Simulation summary

With PBEsol, we obtain for face-centered cubic technetium a unit cell dimension a of 3.829 angstrom, a theoretical density of 11.58 g/cm³, a ⟨dNN⟩ of 2.708 angstrom and a mean interatomic distance between technetium and its 12 nearest neighbouring atoms of 2.708 angstrom. As measured, Tc (P63/mmc) has a density of 11.5 g/cm³ (at STP).

Calculations on the Pb₂SSe (110) surface (No. 123) (6.0 Å film) with PBEsol yield a surface formation energy of 0.18 J/m2.

With PBEsol, we obtain for the TiGeO₄ (100) surface (No. 65) (12.8 Å film) a ⟨dNN⟩ of 1.851 angstrom, a height difference between the highest and lowest nuclei in the film of 12.23 angstrom and a closest atom–atom distance of 1.794 angstrom.

Calculations on the point defect Pt_Ni in intermetallic RuNi (No. 166) (under -0.8% of biaxial strain in the (0001) plane ({111} on the underlying cubic axes), 25% Pt) with LDA yield a D(E) averaged from about 0.4 eV below to about 0.4 eV above EF of 1.325 states/eV per atom.

With HSE06, we obtain for the point defect Va_O× (site 1 of 3) in barium indium oxide (No. 46) (36-atom cell) a calculated largest energy gap near the Fermi level of 2.559 eV and a calculated E_LUMO − E_HOMO of 2.559 eV. Experiment gives Ba2In2O5 (Ima2) an optical gap of 2.94 eV (at an unstated temperature, by diffuse reflectance spectroscopy, on a polycrystal).

Calculations on the strontium palladium gold germanide Sr₂Pd₃AuGe₄ (No. 21) with r2SCAN yield a formation enthalpy of -0.68 eV atom⁻¹.

With GFN1-xTB (tight binding), we obtain for the point defect Ga_Ge (site 3 of 4) in GeSi₂ (No. 156) (6.25% Ga) a calculated E_LUMO − E_HOMO of 0.000 eV.

Calculations on SnSi5 (Pm) with RPBE (remark: doubtful: it includes the strain energy of another functional's geometry) yield a formation enthalpy of 0.11 eV atom⁻¹.

With PBEsol, we obtain for intermetallic La₂AuAgAl₆ (No. 99) an atomic volume of 20.5 Å^3/atom.

With PBE+D3(BJ), we obtain for an ultrathin sheet of W₂S₃Se (No. 26) (1 layer) a calculated minimum direct energy gap of 1.821 eV.

Calculations on the (110) surface of titanium tungsten silicide TiWSi₄ (No. 22) (8.1 Å film) with MACE-MPA-0 (machine-learned potential) yield a surface formation energy of 2.39 J/m2.

Calculations on an ultrathin sheet of MoSTe (No. 160) (2 layers) with PBE+D3(BJ) (remark: doubtful) yield an electron affinity χ of 3.29 eV.

With PBE, we obtain for the (100) surface of gadolinium copper arsenide GdCuAs₂ (No. 129) (3.9 Å film) a maximum local spin moment of 6.854 μB.

Calculations on scotlandite (lead(II) sulfite) with PBE yield a formation enthalpy of -1.31 eV atom⁻¹. In experiments on PbSO3 (phase not stated), the formation enthalpy is -669.9 kJ/mol (298 K).

Calculations on a sheet of TiS2 (P-3m1) (1 layer) with LDA yield a D(E) averaged from about 0.2 eV below to about 0.2 eV above EF of 0.182 states/eV per atom.

With rev-vdW-DF2, we obtain for the (010) surface of HfPtSi (Pnma) (5.9 Å film) a work function of 4.77 eV.